We ran PBEsol on ErNbO4 [I-4m2] and found that its volume is 14 Å³/atom. We ran PBEsol on MoO9W2 [P-3m1] (-1.6% uniaxial strain along [0001]) and found that its mean transverse strain is 0.601 %. When IrPtSi2 [Pmn21] is calculated with PBEsol, the density of states within about 0.2 eV of the Fermi level is 0.132 states/eV per atom. When ordered Sn0.4375Si0.5625 [P3m1] (on the lattice of Ge7Si9) is calculated with PBE, the density of states within about 0.4 eV of the Fermi level is 0.220 states/eV per atom. We ran revTPSS on Mo3ReS8 [Imm2] (remark: doubtful: it includes the strain energy of another functional's geometry) and found that its energy of formation is -0.7 eV/atom. We ran GFN1-xTB (tight binding) on alpha-Ga2O3 (+4.5% shear strain between [0001] and [1-100]) and found that its energy relative to the unstrained cell is 0.525 meV/atom and its shear stress is 0.368 GPa. When Ba2NbO6Y [Fm-3m] (+0.75% biaxial strain in the (001) plane) is calculated with PBE (remark: doubtful), the mean electron mass is 0.69 m_e. When AsGa7P6 [Cm] is calculated with PET-MAD-S 1.6 (machine-learned potential), the energy of formation is -0.5 eV/atom. When Fe4LiNa3O8 [P1] is calculated with PBEsol (remark: doubtful: it includes the strain energy of another functional's geometry), the energy of formation is -1.6 eV/atom. When AgAl4Ni3 [Cmmm] (+1.5% biaxial strain in the (001) plane) is calculated with PBE, the density of states within about 0.2 eV of the Fermi level is 0.326 states/eV per atom. When Au3Zn [Pm-3m] is calculated with optB88-vdW, the bulk modulus is 138 GPa. We ran AM05 on Mn3Sn2Zr3 [P-6m2] (on the lattice of Ti3Mn3Sn2) and found that its net moment is 0.7 μB/atom. When CrN8Ti7 [P-3m1] is calculated with SevenNet-l3i5 (machine-learned potential), the energy of formation is -1.4 eV/atom. When CdGa4Se8Zn [C2] is calculated with PBEsol+D3(BJ), the computed smallest direct gap is 1.376 eV. When Hf3N4 [I-43d] is calculated with PBEsol (remark: without LO-TO splitting), the top optical phonon is 797 cm-1. We ran PBEsol on PbS2Sn [P4/mmm] (+4.5% shear strain between [110] and [001]) (remark: without LO-TO splitting) and found that its top optical phonon is 148 cm-1. We ran PBEsol on LaNi3 [R-3m] and found that its volume is 15 Å³/atom. In the lab, it shows a volume of 15.56 Å³/atom (diffraction). When O6SiSnZn2 [R3] (-1.2% biaxial strain in the (0001) plane) is calculated with PET-MAD-S 1.6 (machine-learned potential), the energy relative to the unstrained cell is 4.308 meV/atom and the mean in-plane stress, positive in tension is -5.735 GPa. We ran rigid-ion Morse (force field) on MgO (+2.4% biaxial strain in the (001) plane) and found that its energy relative to the unstrained cell is 10.00 meV/atom and its mean in-plane stress, positive in tension is 6.582 GPa. We ran PBE on As4CaPd4Sr [C2/m] and found that its energy of formation is -0.8 eV/atom. When CdFeSe2 [Cm] (+3% shear strain between [001] and [010]) is calculated with PBEsol (remark: doubtful), the density of states within about 0.4 eV of the Fermi level is 0.744 states/eV per atom. We ran PBE on pyrite-type NiAs2 [Pa-3] and found that its energy of formation is -0.2 eV/atom. When HfN4NbZr2 [Cmmm] is calculated with PBEsol, the volume is 11 Å³/atom. When MoSe4Zr [P-6m2] (on the lattice of ZrMoS4) is calculated with rev-vdW-DF2, the mean distance to the nearest neighbour is 2.582 Å and the mean distance from the Se site to its 3 nearest neighbours is 2.582 Å. We ran MACE-MPA-0 (machine-learned potential) on AgCo [P-6m2] and found that its shear modulus (Hill average) is 47.20 GPa, its Young's modulus (Hill average) is 126.8 GPa, its elastic constant C11 is 240.3 GPa, its elastic constant C12 is 145.4 GPa, its elastic constant C13 is 67.62 GPa and its elastic constant C33 is 197.4 GPa. When AlCuPt [P3m1] is calculated with PBE, the density of states within about 0.2 eV of the Fermi level is 0.445 states/eV per atom. We ran PET-OMat-S (machine-learned potential) on C3Hf2NZr2 [R-3m] (-2.4% biaxial strain in the (0001) plane) and found that its energy relative to the unstrained cell is 23.26 meV/atom and its mean in-plane stress, positive in tension is -12.74 GPa. When CoGe3Ni3Si [Pm] is calculated with MACE-MPA-0 (machine-learned potential), the shear modulus (Hill average) is 65.68 GPa and the Young's modulus (Hill average) is 171.5 GPa. When MoNTa [P4/nmm] (-1.5% biaxial strain in the (110) plane) is calculated with MACE-MPA-0 (machine-learned potential), the volume is 12 Å³/atom. Measurements on unstrained MoNTa (P4/nmm) find a volume of 12.34 Å³/atom (diffraction). We ran PET-MAD-S 1.6 (machine-learned potential) on ordered Sn0.5Si0.5C [P-4m2] and found that its volume is 13 Å³/atom. We ran PBEsol on Cd6S2SeTe3 [P31m] (remark: doubtful: the gap is so narrow that the bands may be crossed or inverted) and found that its computed band gap is 0.1 eV. When P2PtSe6Sn [C2] (+1% uniaxial strain along [001]) is calculated with r2SCAN+rVV10, the mean electron mass is 0.55 m_e.